Simulation summary

At the r2SCAN level, RbCr2F6 [C2] (remark: the magnetic order is undecided) shows a largest atom-resolved magnetic moment of 3.05 Bohr magnetons, a saturation magnetisation μ_0M_s of 0.00 T and an energy gain of the FM state over the most stable alternative spin configuration of -1 meV per magnetic atom.
At the r2SCAN level, La3Ni [Pnma] shows a largest atom-resolved magnetic moment of 0.04 Bohr magnetons, a saturation magnetisation μ_0M_s of 0.04 T, a magnitude of the spin polarisation P at the Fermi energy of 12 % and an energy gain of the FM state over the most stable alternative spin configuration of 0.0 meV per magnetic atom.
According to r2SCAN, MnNi2Sb2V [R3m] has a largest atom-resolved magnetic moment of 3.95 Bohr magnetons, a saturation magnetisation μ_0M_s of 0.69 T, a magnitude of the spin polarisation P at the Fermi energy of 96 % and an energy gain of the FM state over the most stable alternative spin configuration of 57 meV per magnetic atom.
According to r2SCAN+rVV10, Cl6Cs2NiPb [Fm-3m] has a largest atom-resolved magnetic moment of 1.57 Bohr magnetons, a saturation magnetisation μ_0M_s of 0.00 T and an energy gain of the FM state over the most stable alternative spin configuration of -26 meV per magnetic atom.
At the r2SCAN+U level, Co3O4Zn [P63mc] shows a largest atom-resolved magnetic moment of 2.48 Bohr magnetons, a saturation magnetisation μ_0M_s of 0.00 T and an energy gain of the FM state over the most stable alternative spin configuration of -38 meV per magnetic atom.
According to r2SCAN+U, F6LiMgMo [Cm] has a largest atom-resolved magnetic moment of 1.62 Bohr magnetons, a saturation magnetisation μ_0M_s of 0.00 T and an energy gain of the FM state over the most stable alternative spin configuration of -14.1 meV per magnetic atom.
At the HSE06+D3 level, Al7Cr6Cu7Se20 [C2] shows a largest atom-resolved magnetic moment of 3.50 Bohr magnetons and a saturation magnetisation μ_0M_s of 0.32 T.
At the r2SCAN+U level, Mn2O4V [Cm] shows a largest atom-resolved magnetic moment of 4.13 Bohr magnetons, a saturation magnetisation μ_0M_s of 0.00 T and an energy gain of the FM state over the most stable alternative spin configuration of -21.2 meV per magnetic atom.
At the r2SCAN level, C2NiU [Amm2] shows a largest atom-resolved magnetic moment of 1.99 Bohr magnetons, a saturation magnetisation μ_0M_s of 0.00 T, a magnitude of the spin polarisation P at the Fermi energy of 0.0 % and an energy gain of the FM state over the most stable alternative spin configuration of -47 meV per magnetic atom.
At the PBE level, Cs4Cu3F8 [Immm] shows a largest atom-resolved magnetic moment of 0.58 Bohr magnetons, a saturation magnetisation μ_0M_s of 0.00 T and an energy gain of the FM state over the most stable alternative spin configuration of -2 meV per magnetic atom.
According to r2SCAN, ThFe2B2 [I4/mmm] has a largest atom-resolved magnetic moment of 1.58 Bohr magnetons, a saturation magnetisation μ_0M_s of 0.00 T, a magnitude of the spin polarisation P at the Fermi energy of 0.0 % and an energy gain of the FM state over the most stable alternative spin configuration of -16.6 meV per magnetic atom.
According to r2SCAN+U, BaNi3O6 [C2/m] has a largest atom-resolved magnetic moment of 1.66 Bohr magnetons, a saturation magnetisation μ_0M_s of 0.00 T and an energy gain of the FM state over the most stable alternative spin configuration of -4 meV per magnetic atom.
According to r2SCAN, GdPd6Pt2Bi [Amm2] (remark: the magnetic order is undecided) has a largest atom-resolved magnetic moment of 7.00 Bohr magnetons, a saturation magnetisation μ_0M_s of 0.49 T, a magnitude of the spin polarisation P at the Fermi energy of 1 % and an energy gain of the FM state over the most stable alternative spin configuration of 2288 meV per magnetic atom.
According to PBE, GdPdN [P4/nmm] has a largest atom-resolved magnetic moment of 6.79 Bohr magnetons, a saturation magnetisation μ_0M_s of 1.70 T, a magnitude of the spin polarisation P at the Fermi energy of 58 % and an energy gain of the FM state over the most stable alternative spin configuration of 1 meV per magnetic atom.
According to r2SCAN, CuCl2 [Cc] has a largest atom-resolved magnetic moment of 0.57 Bohr magnetons, a saturation magnetisation μ_0M_s of 0.00 T and an energy gain of the FM state over the most stable alternative spin configuration of -3 meV per magnetic atom. Experiment gives CuCl2 (C2/m) an ordered moment of 0.5 μB (for Cu, at 2 K, by neutron diffraction, on a powder).
According to r2SCAN+U, MnO6Pb2Re [P2/c] has a largest atom-resolved magnetic moment of 4.20 Bohr magnetons, a saturation magnetisation μ_0M_s of 0.00 T and an energy gain of the FM state over the most stable alternative spin configuration of -23 meV per magnetic atom.
At the r2SCAN+U level, Ca2Cr2O5 [Ima2] shows a largest atom-resolved magnetic moment of 2.35 Bohr magnetons, a saturation magnetisation μ_0M_s of 0.00 T and an energy gain of the FM state over the most stable alternative spin configuration of -39 meV per magnetic atom.
According to r2SCAN+U, VTcCl6 [P-31m] has a largest atom-resolved magnetic moment of 2.51 Bohr magnetons and a saturation magnetisation μ_0M_s of 0.32 T.
According to r2SCAN, Ir4Mn3 [Cmmm] has a largest atom-resolved magnetic moment of 3.48 Bohr magnetons, a saturation magnetisation μ_0M_s of 0.00 T, a magnitude of the spin polarisation P at the Fermi energy of 0.0 % and an energy gain of the FM state over the most stable alternative spin configuration of -306 meV per magnetic atom.
According to r2SCAN+rVV10, AsMn2NaTe [P3m1] has a largest atom-resolved magnetic moment of 4.18 Bohr magnetons, a saturation magnetisation μ_0M_s of 0.00 T and an energy gain of the FM state over the most stable alternative spin configuration of -269.2 meV per magnetic atom.
At the r2SCAN level, CuHMnNi6 [F-43m] shows a largest atom-resolved magnetic moment of 3.61 Bohr magnetons, a saturation magnetisation μ_0M_s of 0.88 T, a magnitude of the spin polarisation P at the Fermi energy of 58 % and an energy gain of the FM state over the most stable alternative spin configuration of 38.4 meV per magnetic atom.
According to r2SCAN+U, double perovskite CoO6RuY2 has a largest atom-resolved magnetic moment of 2.57 Bohr magnetons, a saturation magnetisation μ_0M_s of 0.00 T and an energy gain of the FM state over the most stable alternative spin configuration of -30 meV per magnetic atom. Experiment gives CoO6RuY2 (P21/c) an ordered moment of 1.71 μB (for Co).
According to r2SCAN, FeLaMnP2 [I-4m2] has a largest atom-resolved magnetic moment of 3.09 Bohr magnetons, a saturation magnetisation μ_0M_s of 0.00 T and a magnitude of the spin polarisation P at the Fermi energy of 0.0 %.
At the PBE level, cubic perovskite F3KNi [Pm-3m] shows a largest atom-resolved magnetic moment of 1.56 Bohr magnetons and a saturation magnetisation μ_0M_s of 0.00 T. When it is measured, the ordered moment is 1.9 μB (perovskite, for Ni, neutron diffraction).
At the r2SCAN+U+rVV10 level, Bi2FeMnO6 [Cm] shows a largest atom-resolved magnetic moment of 3.79 Bohr magnetons, a saturation magnetisation μ_0M_s of 0.09 T and an energy gain of the FM state over the most stable alternative spin configuration of -71 meV per magnetic atom.
According to r2SCAN+rVV10, Br6IrK2 [I4/m] has a largest atom-resolved magnetic moment of 0.48 Bohr magnetons, a saturation magnetisation μ_0M_s of 0.00 T and an energy gain of the FM state over the most stable alternative spin configuration of -21 meV per magnetic atom.
At the r2SCAN+U level, CoO4Sr2 [C2/m] shows a largest atom-resolved magnetic moment of 2.97 Bohr magnetons, a saturation magnetisation μ_0M_s of 0.00 T and an energy gain of the FM state over the most stable alternative spin configuration of -30.3 meV per magnetic atom.
At the PBE level, B4EuMo2Si2 [Immm] shows a largest atom-resolved magnetic moment of 6.59 Bohr magnetons, a saturation magnetisation μ_0M_s of 0.66 T, a magnitude of the spin polarisation P at the Fermi energy of 11 % and an energy gain of the FM state over the most stable alternative spin configuration of 3 meV per magnetic atom.
According to r2SCAN+U, ZnFe2O4 [R3m] has a largest atom-resolved magnetic moment of 3.97 Bohr magnetons, a saturation magnetisation μ_0M_s of 0.78 T and an energy gain of the FM state over the most stable alternative spin configuration of -127 meV per magnetic atom. Experimentally, ZnFe2O4 (Fd-3m) has an ordered moment of 3 μB (single crystal, for Fe, 6 K, single-crystal neutron diffraction). Experimentally, ZnFe2O4 (spinel, Fd-3m) has a saturation magnetisation of 0.088 T (film, nanostructure, sputtered, annealed 500 C in air, nanocrystalline, residual cation disorder, field in plane).
At the r2SCAN level, Co3MgSiY [R3] shows a largest atom-resolved magnetic moment of 1.63 Bohr magnetons, a saturation magnetisation μ_0M_s of 0.51 T, a magnitude of the spin polarisation P at the Fermi energy of 45 % and an energy gain of the FM state over the most stable alternative spin configuration of 19.5 meV per magnetic atom.
At the r2SCAN+U level, Cr2F5 [C2/m] shows a largest atom-resolved magnetic moment of 3.04 Bohr magnetons, a saturation magnetisation μ_0M_s of 0.67 T and an energy gain of the FM state over the most stable alternative spin configuration of 2 meV per magnetic atom. As measured, Cr2F5 (C2/c) has an ordered moment of 2.66 μB (for Cr, 2 K, neutron powder diffraction).
According to r2SCAN+U+rVV10, FeKO2 [I-42d] has a largest atom-resolved magnetic moment of 3.68 Bohr magnetons, a saturation magnetisation μ_0M_s of 0.00 T and an energy gain of the FM state over the most stable alternative spin configuration of -305 meV per magnetic atom. As measured, FeKO2 (Pbca) has an ordered moment of 3.91 μB (for Fe).